Calculations on AlCuGeTe4 (space group I-4) with r2SCAN+rVV10 yield a formation energy of -0.25 eV per atom.

With HSE06+D3, we obtain for Cu3SSe2TaTe (space group Cm) a formation energy of -0.50 eV per atom.

With r²SCAN, we obtain for CdCu2S3SnTe (space group Cm) a formation energy of -0.44 eV per atom.

With r²SCAN, we obtain for hafnium(IV) telluride (space group Fd-3m) a formation energy of -0.97 eV per atom.

Calculations on AgCs8Cu16Se32V7 (space group P1) with r2SCAN+rVV10 yield a formation energy of -0.77 eV per atom.

Calculations on fcc gold (NM calculation) with r²SCAN yield a formation energy of 0.00 eV per atom.

With r²SCAN, we obtain for In10N20SZr40 (space group Cm) (NM calculation) a formation energy of -1.20 eV per atom.

With r2SCANh, we obtain for Rb2Sn2Te3 (space group P21/c) a formation energy of -0.73 eV per atom.

With r2SCAN+rVV10, we obtain for Al2La3Zn9 (space group Immm) a formation energy of -0.36 eV per atom.

Calculations on Ba2O5Sc2 (space group Ima2) with r²SCAN yield a formation energy of -3.42 eV per atom.

Calculations on AsPd6Sr2 (space group Fm-3m) with r²SCAN yield a formation energy of -0.66 eV per atom.

Calculations on olivine-type Mg2S4Si with r2SCAN+rVV10 yield a formation energy of -1.34 eV per atom.

With r2SCAN+rVV10, we obtain for InNb (space group I4/mmm) a formation energy of -0.05 eV per atom.

With r²SCAN, we obtain for CuK2NbSe4 (space group Fddd) a formation energy of -1.11 eV per atom.

With r²SCAN, we obtain for LuGG garnet a formation energy of -2.79 eV per atom.

With r²SCAN, we obtain for Co3Mn2Si (space group P63/mmc) a formation energy of -0.27 eV per atom.

Calculations on strontium hexafluoroarsenate (space group P-4m2) with HSE06+D3 yield a formation energy of -2.62 eV per atom.

With r²SCAN, we obtain for Ga3Nb (space group I4/mmm) a formation energy of -0.35 eV per atom.

With HSE, we obtain for CrGeSbO6 (space group P-421m) a formation energy of -1.71 eV per atom.

Calculations on GeS2Tl (space group Pnma) with r²SCAN yield a formation energy of -0.47 eV per atom.

Calculations on Ca2PdAg (space group P4/mmm) with r²SCAN yield a formation energy of -0.48 eV per atom.

With r²SCAN, we obtain for Fe5RhGa6 (space group Cmmm) a formation energy of -0.16 eV per atom.

Calculations on L21 AuCuZn2 with GGA-PBEsol yield a formation energy of -0.16 eV per atom.

With HSE, we obtain for copper antimony disulphide (space group Pnma) a formation energy of -0.29 eV per atom. When CuSbS2 (Pnma) is measured, the formation enthalpy is -127 kJ/mol (at 298 K, by electromotive force measurements).

With GGA-PBEsol, we obtain for CrB-type GaSc a formation energy of -0.64 eV per atom.

With r2SCAN+rVV10, we obtain for InMoO4 (space group Cmmm) a formation energy of -2.01 eV per atom.

Calculations on L12 TiZn3 (space group Pm-3m) with r²SCAN yield a formation energy of -0.23 eV per atom.

Calculations on S3SbSc4 (space group R-3m) with r2SCAN+rVV10 yield a formation energy of -1.86 eV per atom.

Calculations on C2GaLa2Zn (space group Cm) with r²SCAN yield a formation energy of -0.46 eV per atom.

With r2SCANh, we obtain for CdCu2SSe3Si (space group Cm) a formation energy of -0.57 eV per atom.

Calculations on AsHgPd5 (space group P4/mmm) with r²SCAN yield a formation energy of -0.33 eV per atom.

With r2SCANh, we obtain for Mg3S4Zn (space group Pmn21) a formation energy of -1.51 eV per atom.